Cs3Ag3Bi2 [R-3m, No. 166], (0001) face
functional: RPBE
remark: relaxed again to a volume 14% larger than its try's
H adsorption energy (RPBE): 1.008 eV
DFT-RPBE CO adsorption energy: -0.13 eV
RPBE ΔΔE_ads (H − CO): 1.14 eV

alpha-Ti3AlC2
functional: DFT (LDA)
B_0: 177 GPa
observed: bulk modulus = 156 GPa (MAX phase)

Hg7Cd24PtTe32 [Cmm2, No. 35]
functional: r2SCAN+rVV10
B_0: 43 GPa

Ca35WN12Te18 [P1, No. 1], (1-20) face
functional: r2SCAN+rVV10
surface formation energy: 0.8 J m-2

Sc2NiAl4Ge2 [I4/mmm, No. 139]
functional: r2SCAN+rVV10
volume: 17 Å^3/atom

Hf4NbN4 [I4/m, No. 87], (001) face
functional: DFT-r2SCAN
remark: on (001), with the saddle 0.10 eV below the gas
energy barrier for dissociating gaseous NH3 on the surface (r²SCAN): 0.00 eV

Mn3CoSi4 [R3, No. 146], (0001) face
functional: DFT-r2SCAN
surface formation energy: 2.0 J m-2

Ba2P2S6 [P21/c, No. 14]
functional: DFT-HSE06
net magnetic moment μ: 0.0 μB per atom

In2S3 [I41/amd]
functional: DFT-r2SCAN
volume: 24 Å^3/atom
observed: volume = 23.49 Å³/atom (293 K, diffraction)

MoSn2 [P6222, No. 180], (10-11) face
functional: DFT-r2SCAN
electron work function: 4.3 eV

Bi3InS6 [P21/m, No. 11]
functional: HSE06 with spin-orbit coupling
theoretical band gap: 1.4 eV

Sr4Bi6O19 [I23, No. 197]
functional: DD-r2SCANH with spin-orbit coupling
theoretical band gap: 2.5 eV